When SrPb (Cmcm, #63) is calculated with PBEsol, the volume is 35 Å³/atom. Experimentally, it has a volume of 35.66 Å³/atom (diffraction).
We ran LDA on Ga4SbAs2P (P-42m) and found that its volume is 23 Å³/atom.